| Compound | Symmetry | System | Theory | Result | experiment |
|---|---|---|---|---|---|
| LaInAlSn | Pmmm | - | DFT (PBEsol) | min. optical phonon freq. at Γ (imag. as negative) 57.99 cm^-1; e-ph coupling constant 0.571; average distance an electron travels between collisions at 300 K 7.500 nm | - |
| ScTiCu | P4/nmm | - | BEEF-vdW | cell volume per atom 18 Å^3/atom | - |
| RbH<sub>2</sub>PO<sub>3</sub>S | Cm | - | DFT (PBEsol) | Voigt–Reuss–Hill shear modulus 14.30 GPa; E<sub>VRH</sub> 36.01 GPa; VRH Poisson's ratio 0.259; polycrystalline longitudinal elastic wave velocity v<sub>l</sub> 4.009 km/s; aggregate shear-wave velocity V<sub>S</sub> 2.287 km/s | - |
| Zn<sub>3</sub>S<sub>2</sub>Te | I-4m2 | - | DFT-LDA | Voigt–Reuss–Hill shear modulus 29.48 GPa; E<sub>VRH</sub> 79.15 GPa; elastic constant C<sub>11</sub> 132.0 GPa; elastic constant C<sub>12</sub> 47.60 GPa; elastic constant C<sub>13</sub> 71.53 GPa | - |
| BeZnSeTe | Pmm2 | uniaxially strained by +1.5% along [001] | PBEsol on HSE06 bands with spin–orbit coupling | direction-averaged μ<sub>e</sub> at 300 K 376.7 cm²/Vs; electron mobility parallel to the applied stress at 300 K 368.4 cm²/Vs; electron mobility μ<sub>e</sub> at 300 K averaged over directions normal to the stress axis 380.8 cm²/Vs; hole mobility μ<sub>h</sub> at 300 K (averaged over directions) 194.1 cm²/Vs; hole mobility along the stress direction at 300 K 141.8 cm²/Vs; 300 K mobility of holes averaged over directions perpendicular to the stress 220.3 cm²/Vs | - |
| Sr2CdS3 | Immm | - | r2SCAN+D3(BJ) | ΔE<sub>f</sub> -1.9 eV atom⁻¹ | - |
| Mg<sub>2</sub>ZnCd<sub>3</sub>Se<sub>4</sub>Te<sub>2</sub> | Cm | - | r2SCAN+rVV10 | mixing energy relative to MgZn<sub>2</sub>Se<sub>2</sub>Te and MgCd<sub>2</sub>Se<sub>2</sub>Te in the P3m1 structure 6.876 meV per atom | - |
| Li2GeSe3 | Cc | - | MACE-MPA-0 (machine-learned potential) | compression modulus 25 GPa | - |
| Sr2AuNi2 | Immm | - | DFT (r2SCAN) | DOS near E<sub>F</sub> (about ±0.2 eV) 0.508 states/eV per atom; orientationally averaged unscreened plasma frequency 3.414 eV; (ρλ)_avg over directions 19.79 10⁻¹⁶ Ω m² | - |
| ScAl<sub>3</sub>N<sub>4</sub> | R3m | - | r2SCAN+D3(BJ) | static dielectric constant κ 9 | Al0.75Sc0.25N (wurtzite, P63mc): static permittivity 12.5 (film, along c, impedance spectroscopy) |
| LiHgBiF<sub>6</sub> | P3 | uniaxially strained by +1% along [0001] | DFT (r2SCAN) | mean transverse strain ε<sub>trans</sub> -0.409 % | - |
| ScGa<sub>2</sub>AlN<sub>4</sub> | I-4 | - | DFT (r2SCAN) | cell volume per atom 12 Å^3/atom | - |
| Sc<sub>2</sub>LuAlO<sub>6</sub> | R-3 | - | DFT (PBEsol) | elastic constant C<sub>33</sub> 234.1 GPa; elastic constant C<sub>44</sub> 64.43 GPa; VRH Poisson's ratio 0.267; polycrystalline longitudinal elastic wave velocity v<sub>l</sub> 7.009 km/s; aggregate shear-wave velocity V<sub>S</sub> 3.951 km/s; elastic Debye temperature θ<sub>D</sub> 581.3 K | - |
| BaEu<sub>4</sub>Mg | P4/mmm | - | DFT (PBEsol) | ρ 5.553 g/cm³; nearest-neighbor distance averaged over all atoms 3.597 Å; unit-cell parameter a 3.948 Å; c-axis lattice parameter 14.77 Å; mean Mg-site bond distance (CN = 12) 3.581 Å | - |
| Ti<sub>2</sub>NiAg | P4mm | - | PET-OMat-S (machine-learned potential) | compression modulus 120 GPa | - |
| Be<sub>3</sub>MgSeTe<sub>3</sub> | R3m | uniaxially strained by -2.4% along [0001] | DFT (r2SCAN) | cell volume per atom 23 Å^3/atom | - |